Calculated properties

compound; symmetry; system; functional; calculated band gap [eV]; experiment
Nb4NiRu; P2/m; -; DFT-HSE06; 0.00; -
rhombohedral BeZn3STe3; No. 160; -; HLE17; 1.51; -
ZnO2; Pa-3; +0.5% biaxial strain in the (110) plane; PBEsol+D3; 2.27; ZnO2 (Pa-3): band gap 4.5 eV (nanostructure, optical measurement)
hexagonal Y3CuSnS7; No. 173; +1% equibiaxial strain in (0001); DFT-HSE06; 2.65; -
BaZnTe2O7; Ama2; -3% biaxial strain in the (001) plane, other dimensions held; DFT-HSE06; 3.86; -
orthorhombic V6AlZn; No. 38; -; DFT-HSE06; 0.00; -
CdAlSbSe; R3m; -; DFT (LDA); 0.37; -
Ti4N3; Cmmm; -2.25% uniaxial strain along [010]; HSEsol; 0.00; -
tetragonal ZnAl2SiN4; No. 121; with the lattice vectors of ZnAl2GeN4; DFT-r2SCAN; 3.77; -
rhombohedral KBrCl2; No. 166; with the lattice vectors of RbBrCl2; WC; 2.25; -
tetragonal ZnSm2Y; No. 99; with the lattice vectors of MgSm2Y; DFT-PBEsol; 0.00; -
Ti2NbRhAl4; Pmmm; -; DFT-r2SCAN; 0.00; -
tetragonal EuLa2Ga3; No. 123; -; DFT-HSE06; 0.00; -
monoclinic B2Al2PAs3; No. 8; -; DFT-PBEsol; 0.30; -
tetragonal MnAl2Te4; No. 121; +3.38% shear, axes [001] and [110]; evGW0@r2SCAN; 2.57; -
VSn2I6; C2/m; -; rVV10; 0.95; -